DFT results

Formula, Symmetry, System, Theory, Remark, Calculated E_gap [eV], experimental value
As4Se5, "P21/m, monoclinic", at 1.5 GPa, r2SCAN+D3(BJ), -, 1.24, -
Ba2YZrO6, "C2/m, monoclinic", -, HSE06 hybrid DFT, -, 0.00, -
ordered Ta0.5Nb0.5CoSi, "P-4m2, tetragonal", -, r2SCAN meta-GGA, -, 1.21, -
Ca3MgAsSe2Cl, Immm, -, HSE06 hybrid DFT, -, 2.18, -
MgCu2SiSeTe3, "Cm, monoclinic", +1.5% biaxial strain in the (001) plane, HSE06 hybrid DFT, -, 1.60, -
HfRu2Si, "Fm-3m, cubic", -, HSE06 hybrid DFT, -, 0.86, -
Zn5S4Se, R3m, -, DFT (PBEsol), -, 1.54, -
RbKMgH4, "I4mm, tetragonal", at 20 GPa, HSE06 hybrid DFT, -, 4.90, -
BaCu2Te2, P-3m1, on the lattice of SrCu2Te2, DD-r2SCANH, -, 1.34, -
ordered Cd0.4Zn0.6O, "R3m, rhombohedral", -, MS-B86bl, -, 0.17, "Cd0.4Zn0.6O (alloy, wurtzite, P63mc): optical gap 2.95 eV (direct, electrodeposited polycrystalline film, optical transmission)"
fluorite-type PtAl2, -, "+2.4% uniaxial strain along [111], other dimensions held", MS1, -, 0.00, "unstrained PtAl2 (Fm-3m): band gap 0 eV (a metal, no gap)"
BaTiO3, Amm2, +1.5% shear strain between [001] and [010], HISS, -, 4.38, BaTiO3 (P4mm): band gap 3.2 eV (undoped)
ZrTaVSi6, "P2, monoclinic", -, PBEsol+DMFT, -, 0.00, -
CaHfSb, "P4/nmm, tetragonal", -, HSE06 hybrid DFT, -, 0.00, -
ordered Sb2Se2Te0.5S0.5, "P2/m, monoclinic", "-1.5% biaxial strain in the (001) plane, other dimensions held", HSE06+D3(BJ), doubtful: the gap is so narrow that the bands may be crossed or inverted, 0.07, -
LuVO4, "P2/c, monoclinic", -, DFT (PBEsol), -, 1.78, LuVO4 (I41/amd): band gap 3.79 eV (normal-incidence reflectance maximum)
ordered In0.25Al0.25Ga0.5P, "Amm2, orthorhombic", -, DFT-LDA, -, 1.05, -
TaW4Ru, "P-3m1, trigonal", -, HSE06 hybrid DFT, -, 0.00, -
Pt3CuAl2, P3m1, on the lattice of Ag3CuAl2, r2SCAN meta-GGA, -, 0.00, -
CsRb2InBr3Cl, "Pm, monoclinic", -, HSE06 hybrid DFT, -, 4.12, -
RuAl, "I41/amd, tetragonal", on the lattice of RuPt, HSE12s+SOC, -, 0.00, "unstrained RuAl (Pm-3m): band gap 0 eV (metallic, no gap)"
Ru2AlSn, P4/mmm, -, AM05, -, 0.00, -
ordered Cs0.6Li0.4Cl, "Imm2, orthorhombic", -, r2SCANh+SOC, -, 6.62, -
MgZn5S3Se3, P3m1, on the lattice of CdZn5S3Se3, r2SCANh, -, 2.60, -
NbCu2, "I4/mmm, tetragonal", on the lattice of NbPt2, HSE06 hybrid DFT, -, 0.00, -
NaCuC2, "P4/mmm, tetragonal", -, r2SCANh, -, 1.76, -
CuBiW2O8, "P1, triclinic", -0.5% biaxial strain in the (001) plane, HSE06 hybrid DFT, -, 2.29, "unstrained CuBiW2O8 (P1): band gap 1.8 eV (powder, UV-visible absorption)"
Sr4Te3, R-3m, -1% uniaxial strain along [11-20], HSE06 hybrid DFT, -, 0.00, -
Pd3Hg, "I4/mmm, tetragonal", -, HSE12s, -, 0.00, -
Zn2AsN3, "Cmc21, orthorhombic", -, HSE06 hybrid DFT, -, 3.00, -
Ta2V2CN, "Pm, monoclinic", -, BLYP, -, 0.00, -
KCuC2, "C2/m, monoclinic", -, vdW-DF-cx, -, 1.72, -